Simulation summary

Measurements on CdGa2S4 (I-4) find a volume of 22.37 Å³/atom (diffraction). When cadmium thiogallate (CdGa2S4) is calculated with PET-OMAD-S+D3(BJ) (machine-learned potential), the mean atomic volume is 21.2 Å3/atom. When Ta2I in C2/m is calculated with DFT-r2SCAN, the N(E) within ~0.2 eV of E_F is 0.802 states/eV per atom and the average v_F is 3.927 10⁵ m/s. When ScSi2NbO8 in I-4m2 ((110)-plane biaxial strain: -3.6%) is calculated with LAK, the computed minimum direct energy gap is 3.482 eV. When Al4NPAs2 in Cm ((001)-plane biaxial strain: +3%) is calculated with DFT-r2SCAN, the lattice constant a is 14.18 Å, the b lattice parameter is 3.869 Å, the lattice parameter c is 6.419 Å, the theoretical density is 3.271 g cm⁻³, the mean distance to the closest neighbouring atom is 2.184 Å and the min. P–1NN distance is 2.324 Å. We ran PET-OMat-S (machine-learned potential) on CoPt2Ni in P3m1 ((0001)-plane biaxial strain: +3%) and found that its mean atomic volume is 14.0 Å3/atom. We ran DFT-PBEsol on Sc3In2AlN6 in C2/m (-2.4% biaxial (001) strain at constant perpendicular cell length) and found that its conduction-band effective mass is 0.50 m_0. We ran DFT-PBE on RbLaHfZrO6 in Cm and found that its min. Hf–1NN distance is 2.062 Å and its maximum first-shell bond length around hafnium is 2.134 Å. When BiGaSb2Te6 in R3m is calculated with r²SCAN+D3(BJ), the mean atomic volume is 31.7 Å3/atom. When Hf3ZrN4 in Pm-3m is calculated with DFT-r2SCAN, the mean atomic volume is 11.7 Å3/atom. We ran DFT-PBE on a nanosheet of In2GaAl3S9 (using the In2GaSb3S9 cell parameters) and found that its computed electronic band gap is 1.75 eV. When SrH2 in P42/mnm is calculated with DFT-PBE, the computed minimum direct energy gap is 2.382 eV. When unstrained Ga2O3 (corundum, R-3c) is measured, the smallest direct gap is 5.32 eV. We ran DFT (LDA) on corundum-type gallium oxide ((0001)-plane biaxial strain: -1.5%) and found that its computed minimum direct energy gap is 3.108 eV. When rutile-type iridium oxide (-2% axial strain in the [001] direction) is calculated with DFT-r2SCAN, the minimum optical phonon frequency ω_min at the Γ point (imaginary modes negative) is 170.0 1/cm. When ScAg2Mg in Fm-3m (-1.2% biaxial strain in the (110) plane) is calculated with DFT-PBE, the mean atomic volume is 19.0 Å3/atom. When Ga2Al2P3Sb in Pm is calculated with DFT-PBEsol, the ΔE_f is -0.36 eV atom⁻¹. When TaMo2B6 in P6/mmm is calculated with PET-OMAD-S (machine-learned potential), the mean atomic volume is 8.8 Å3/atom.